Calculated properties

As1 Na2 P1 Si1 in Ima2, orthorhombic / PET-OMAD-S (machine-learned potential) / average volume per atom 22.7 Å³ per atom
C10H10Cl4N2Pt in C2/m, monoclinic, under 6 GPa / rev-vdW-DF2 / theoretical band gap 0.89 eV
F5 Ga1 Sn1 in C2/c, monoclinic / HSE06+BSE / reflectance at 589 nm 9.187 % / real refractive index (589 nm) 1.870
As4 Ir1 Rh3 Ti4 in P-43m, cubic, lattice fixed to that of Hf4IrRh3As4 / DFT (PBEsol) / bulk modulus K 111 GPa
Ag1 As1 Mn1 Te4 Zn1 in I-4, tetragonal / PET-OMat-S (machine-learned potential) / lowest zone-center optical phonon frequency (negative if imaginary) 41.93 cm-1
Ba1 Cu2 S2 in I4/mmm, tetragonal / AM05 / theoretical band gap 0.44 eV; vs experiment: Ba1 Cu2 S2 (α, Pnma): band gap 2.3 eV
SrGeH6 in Fm-3m / PBEsol+D3(BJ)-ATM / average volume per atom 15.8 Å³ per atom
CdAl2SnO6 in P-3m1, -1% biaxial strain in the (0001) plane / MACE-MPA-0+D3(BJ) (machine-learned potential) / average volume per atom 11.6 Å³ per atom
Pb4ZnSe3Te2 in R-3m / hybrid DFT (HSE06) / effective mass of electrons 0.19 mₑ
Fe6CN2 in P-31m, at 15 GPa / DFT (PBEsol) / average volume per atom 8.6 Å³ per atom
AlB2-type NbB2 in P6/mmm, hexagonal / DFT (r2SCAN) / theoretical band gap 0.00 eV; vs experiment: band gap 0 eV (a metal, no gap)
Ca1 Ge1 O8 P2 in C2/c, monoclinic / DFT (PBEsol) / median optical transition energy 11.23 eV
Bi2 Se3 in P31c, trigonal / DFT (r2SCAN) / effective mass of electrons 0.25 mₑ; vs experiment: Bi2 Se3 (trigonal, R-3m): electron mass 0.15 m_e (density-of-states)
Mo1 Pd12 in Im-3, cubic / PET-OMat-S (machine-learned potential) / polycrystalline longitudinal sound velocity 4.414 km/s / aggregate shear-wave velocity VS 2.041 km/s / θD from the mean sound velocity 272.6 K
Ag1 Cl6 Na2 Rh1 in Fm-3m, cubic / SCAN / hole eff. mass (directional harmonic avg.) 2.298 mₑ
Fe2 Mn1 Pd5 Pt2 in P4/mmm, tetragonal, lattice fixed to that of MnFe2Pt2Ni5 / DFT (r2SCAN) / magnetic moment 1.18 μ_B/atom
As2 O2 S1 in P1, triclinic, P1 chemical order, 56% hetero-pairs / evGW@r2SCAN / theoretical band gap 5.08 eV
Ge1 Hf1 O3 in Pm-3m, cubic, under 3 GPa / hybrid DFT (HSE06) / theoretical band gap 2.64 eV
Co2 Ni1 Pt1 Si4 in Amm2, orthorhombic / DFT (PBEsol) / average volume per atom 11.9 Å³ per atom
C2H6N10O2 in P-1, at 3 GPa / DD-r2SCANH / theoretical min. direct gap 5.980 eV
Al2 As7 Ga4 In1 in R3m, rhombohedral / MACE-MPA-0 (machine-learned potential) / lowest zone-center optical phonon frequency (negative if imaginary) 29.72 cm-1
Cu2ZnPbS4 in P-42m / TASK / density of states within about 0.2 eV of the Fermi energy 0.244 states/eV per atom
Cu2 Ir1 Ni1 in C2/m, monoclinic / DFT (PBEsol) (remark: without LO-TO splitting) / top zone-centre optical mode 265 cm-1
Cl1 P1 Pb1 Sr1 in Pmm2, orthorhombic / rVV10 / strong-absorption onset (α = 10 μm⁻¹) 1.630 eV / reflectance at 589 nm 29.20 % / real refractive index (589 nm) 3.061 / extinction coefficient k at 589 nm 0.896 / real refractive index (193 nm) 1.047 / extinction coefficient k at 193 nm 1.068
Cd3 S2 Sn2 Te3 in R3m, rhombohedral / MVS / density of states within about 0.2 eV of the Fermi energy 0.102 states/eV per atom
In1 Mn1 Pd2 in I4/mmm, tetragonal / DFT-LDA / density of states within about 0.2 eV of the Fermi energy 0.404 states/eV per atom / average Fermi velocity 4.638 10⁵ m/s / spin polarization around the Fermi energy -24.30 % / maximum local spin moment 3.515 Bohr magnetons / magneto-crystalline anisotropy energy per atom (positive values indicate an easy axis) -0.215 meV per atom / magnetocrystalline anisotropy energy per unit volume (positive values favor an easy axis) -2.300 MJ/m³; vs experiment: In1 Mn1 Pd2 (phase not stated): ordered moment 4.3 μB (for Mn, disordered, neutron diffraction)
Ba1 Cu1 In1 S3 in Cmcm, orthorhombic / DFT (r2SCAN) / reflectance at 589 nm 24.20 % / real refractive index (589 nm) 2.838 / extinction coefficient k at 589 nm 0.497 / real refractive index (193 nm) 2.329 / extinction coefficient k at 193 nm 1.849
K2 O9 Ti4 in C2/m, monoclinic / hybrid DFT (HSE06) / theoretical min. direct gap 4.975 eV; vs experiment: band gap 3.54 eV (optical absorption edge)
Ta2Co in I4/mcm, +2% biaxial strain in the (110) plane, other dimensions held / DFT (PBEsol) (remark: doubtful: the average over energy may be far from the value at the Fermi level itself, and can even change the other way) / density of states within about 0.2 eV of the Fermi energy 0.890 states/eV per atom
S1 Sb2 Se2 in Cc, monoclinic / DFT (r2SCAN) (remark: doubtful: it relaxed to a cell whose proportions differ from the given one's by over 8%) / effective mass of electrons 0.47 mₑ
Cr1 Cu1 Pd2 in Fmmm, orthorhombic / DFT (PBEsol) (remark: doubtful: it relaxed to a cell whose proportions differ from the given one's by over 8%) / magnetic moment 0.00 μ_B/atom
K1 Np2 Te6 in Immm, orthorhombic / DFT (PBEsol) / spin polarization around the Fermi energy 92.89 % / maximum local spin moment 3.467 Bohr magnetons